When gamma''-NbNi3 is calculated with SOGGA11, the volume is 12.9 Å^3/atom. Experimentally, NbNi3 (I4/mmm) has a volume of 12.14 Å³/atom (diffraction).
We ran DFT-PBEsol on Cr3Zn [Cmmm] and found that its volume is 11.7 Å^3/atom.
We ran GFN1-xTB (tight binding) on ordered Sn0.2Ge0.4Si0.4 [Imm2] (uniaxial [100] strain of +4.5%) and found that its total energy per atom referenced to zero strain is 11.67 meV/atom and its longitudinal stress in uniaxial tension (+) or compression (−) is 3.133 GPa.
When Cd3SeTe2 [P-3m1] is calculated with DFT (r2SCAN), the DOS near E_F (about ±0.2 eV) is 0.298 states/eV per atom.
We ran DFT (r2SCAN) on ClH4InNa2O4 [P4/nmm] and found that its computed smallest direct gap is 4.113 eV.
When Be3Se5TeZn3 [P3m1] is calculated with SevenNet-0 (machine-learned potential) (remark: without LO-TO splitting), the ω_max(Γ) is 510 1/cm.
When La2Au2Cu [C2/m] is calculated with DFT-PBEsol, the lowest Γ-point phonon frequency excluding acoustic modes (imaginary reported as negative) is 38.14 1/cm.
We ran r²SCAN+rVV10+SOC on C4H6N2S2Sn [Pmmn] (P = 1 GPa) and found that its electron effective mass is 1.00 m_0.
We ran DFT-PBEsol on CInYb3 [Pm-3m] (uniaxial [111] strain of -1%) and found that its volume is 23.9 Å^3/atom.
We ran optB88-vdW on V3Zn [Pm-3m] (ferromagnetic) and found that its DOS near E_F (about ±0.4 eV) is 1.254 states/eV per atom, its spin polarization near E_F is -2.23 % and its largest atomic spin magnetic moment is 0.203 μB.
We ran PBE0+SOC on BaCaTi2O6 [Pmm2] (+2.4% biaxial strain in the (100) plane) and found that its computed smallest direct gap is 5.151 eV.
When a 2D form of S2Zr is calculated with DFT-PBEsol, the CBM depth below vacuum is 5.34 eV.